r2SCAN gives CdAl2O4 (P2_1/m, No. 11) (ε_biax = -1% in the (001) plane) a computed smallest direct gap of 3.098 eV.
PBEsol gives ScAgSe2 (P-3m1, No. 164) (ε_biax = +1.5% in the (10-10) plane) a computed smallest direct gap of 0.954 eV.
Experiment gives AlN (F-43m) a smallest direct gap of 5.93 eV (film, spectroscopic ellipsometry). LDA gives B1 AlN (uniaxial strain ∥ [001]: +1.5%, transverse dimensions constant) a computed smallest direct gap of 5.598 eV.
HSE06 gives Pb7STe6 (R-3m, No. 166) a computed smallest direct gap of 1.069 eV.
HSE06 gives CsKGe2As2 (P3m1, No. 156) a computed smallest direct gap of 0.651 eV and a median energy of the optical transitions of 3.684 eV.
HSE06 gives CrRuP (Pnma) (+2.4% biaxial strain in the (001) plane, other dimensions held) a computed smallest direct gap of 0.385 eV and a largest spin moment on one atom of 3.434 μB.
Measurements on GeO2 (rutile, P42/mnm) find a band gap of 4.6 eV (single crystal, spectroscopic ellipsometry). SCAN+rVV10 predicts that α-cristobalite GeO2 (P41212) has a computed smallest direct gap of 4.048 eV.
HSE06 gives LaSeI (Pnma, No. 62) a computed smallest direct gap of 3.899 eV.